Computed values

Within PBE0@PBE, β-Ga2O3 (space group C2/m, no. 12) is found to have a calculated bandgap of 4.42 eV. As measured, it has a band gap of 4.85 eV (beta, monoclinic). Within PBEsol, the (100) surface of NiPdSi2 (space group Pmn21, no. 31) (8.5 Å film) is found to have a surface energy γ of 1.81 J/m^2. Within PET-OMat-S (machine-learned potential), Ni2GeSi (space group P21/m) is found to have a G_VRH of 55.37 GPa, a Young's modulus (Voigt–Reuss–Hill average) of 147.4 GPa, a ν_VRH of 0.331, a polycrystalline longitudinal sound velocity of 5.591 km s⁻¹, a S-wave velocity of the polycrystalline material of 2.808 km s⁻¹ and a Debye temperature (elastic) of 399.8 K. A (010) slab of GaAl2P3 (about 12 Å thick ({110} on the underlying cubic axes), with Sb for the outermost P) was studied in HSE06@PBE, where its calculated smallest valence-to-conduction band gap at the same k-point equals 1.055 eV. A neutral Zn vacancy in CdHgZnTe3 (space group P3m1) (under -2.4% of biaxial strain in the (0001) plane (on the ordered crystal's own axes), 24-atom cell) was studied in PBE+D3(BJ), where its calculated largest gap near E_F equals 0.413 eV and its calculated E_LUMO − E_HOMO equals 0.000 eV. Within PBE, Cd2Zn2PbGeO8 (space group Pmm2, no. 25) is found to have a cell volume per atom of 13.1 A^3/atom. Within rigid-ion Morse (force field), the (001) surface of stishovite (SiO2) (space group P42/mnm, no. 136) (6.7 Å film) is found to have a surface energy γ of 2.60 J/m^2. As measured, SiO2 (phase not stated) has a mean surface energy of 0.2577 J/m² (powder, filler surface in air, sum of dispersion and polar components, gravimetric wetting measurement). Within PBEsol, the (100) surface of CsErSe4 (space group P4/nbm) (6.1 Å film) (remark: not the ground state) is found to have an electron affinity (EA) of 4.53 eV. Within PBE, LaScO3 (space group P21/m, no. 11) is found to have a mean interatomic distance between scandium and its 7 nearest neighbouring atoms of 2.382 angstrom. Mn2AlSb (space group P21, no. 4) was studied in PBE, where its cell volume per atom equals 15.2 A^3/atom. A (110) slab of InAs (about 9 Å thick) was studied in PBEsol, where its VBM depth below vacuum equals 4.92 eV. Within MACE-MPA-0 (machine-learned potential), HfZrGe2O8 (space group I-4m2, no. 119) is found to have a bulk modulus B_0 of 194 GPa. The (10-10) surface of Ta2NbN3 (space group P-62m) (9.0 Å film) was studied in PBEsol, where its average DOS within approximately ±0.2 eV of the Fermi level equals 0.489 states/eV per atom. Within HSE06, the (010) surface of CuGaSSe (space group Cc, no. 9) (3.8 Å film) is found to have an electron affinity (EA) of 3.20 eV. A neutral O interstitial in rock-salt LaAs (space group Fm-3m) (32-atom cell) was studied in PBE, where its average DOS within approximately ±0.4 eV of the Fermi level equals 0.130 states/eV per atom. Cd8Se4TeS3 (space group R3m, no. 160) was studied in PET-OMAD-S (machine-learned potential), where its single-crystal elastic constant C44 equals 12.25 GPa, its frequency of the highest optical mode at Γ in the computed cell equals 262.5 cm-1 and its alloy formation enthalpy from the R3m parent compounds Cd2SeTe and Cd2SeS equals 7.103 meV per atom. Within PET-MAD-S 1.6 (machine-learned potential), the (100) surface of RuIr5 (space group C2/m, no. 12) (8.8 Å film) is found to have a surface energy γ of 2.51 J/m^2. Within PBEsol, Ga2Al2NSb3 (space group P-4m2, no. 115) is found to have a cell volume per atom of 23.7 A^3/atom. Within PBE, Br substituting for S (4-fold site) in Nb4MnC2S4 (space group P2/m) (25% Br) is found to have an average DOS within approximately ±0.4 eV of the Fermi level of 0.374 states/eV per atom, a spin polarisation near the Fermi level of -7.33 %, a net spin magnetization integrated over the cell of 4.279 μ_B and a maximum site-projected spin moment of 3.698 μ_B. Within HSE06, PtS2 (space group P-3m1, no. 164) is found to have a calculated largest gap near E_F of 0.549 eV and a calculated E_LUMO − E_HOMO of 0.549 eV. Experimentally, it has a band gap of 0.95 eV. Within HSE06, InAl2P3 (space group Imm2) is found to have a calculated bandgap of 2.24 eV. Pb substituting for Bi (site 2 of 2) in Bi2VAsO8 (space group C2, no. 5) (1 in 4) was studied in PBEsol (remark: doubtful: it includes the strain energy of another functional's geometry), where its substitution energy E_sub equals 1.36 eV. P substituting for Se in PtSSe (space group P21/m, no. 11) (25% P) was studied in revPBE (remark: doubtful: the average over energy may be far from the value at the Fermi level itself, and can even change the other way), where its average DOS within approximately ±0.4 eV of the Fermi level equals 0.199 states/eV per atom. Al substituting for Sn in SnSi3C4 (space group P-43m) (1 in 8) was studied in LDA, where its maximum site-projected spin moment equals 0.035 μ_B.